TaNb4MoC3 [Cm] | HSE06 (remark: doubtful: it includes the strain energy of another functional's geometry) | ΔHf -0.60 eV per atom
ordered TaSe₀.₇₅S₁.₂₅ [R3m, rhombohedral] | rSCAN (remark: doubtful: it includes the strain energy of another functional's geometry) | ΔHf -1.10 eV per atom
Hf₃Nb₄N₇ [C2/m, monoclinic] | MACE-MPA-0 (machine-learned potential) | cell volume per atom 11.4 Å³ per atom
Ba4Bi2S [I4/mmm] | HSE06 | cell volume per atom 44.7 Å³ per atom
BNH₂ [P4₃2₁2, tetragonal], at 1 GPa | LDA | harmonic average of the effective mass of holes over crystal directions 8.345 m₀
SbSeCl [Cm, monoclinic] | PET-OMAD-S+D3(BJ) (machine-learned potential) | ΔHf -0.54 eV per atom
Sn2GeSeTe2 [P3m1] | LDA | harmonic average of the effective mass of holes over crystal directions 0.289 m₀
TaGe [Immm, orthorhombic] | PBEsol | computed energy band gap 0.00 eV
MnFeCoNi₅ [Amm2, orthorhombic] | r2SCAN | unit cell dimension a 3.526 Å | unit-cell parameter b 7.121 Å | cell length c 7.036 Å | ρ 8.707 g cm⁻³ | mean nearest-neighbour (NN) spacing 2.470 Å
Mn2CoIn [F-43m] | PET-OMat-S (machine-learned potential) | cell volume per atom 14.5 Å³ per atom
Se [P4₂/mnm, tetragonal] | SCAN+rVV10 (remark: doubtful: the k-mesh, or the interpolation on it, may be too coarse) | cell volume per atom 26.7 Å³ per atom; vs experimental value: Se (P21/c): volume = 29.25 Å³/atom (150 K, diffraction)
La2PtAu [Pmc21] | PET-OMat-S (machine-learned potential) (remark: without LO-TO splitting) | highest optical phonon frequency at Γ 120 cm^-1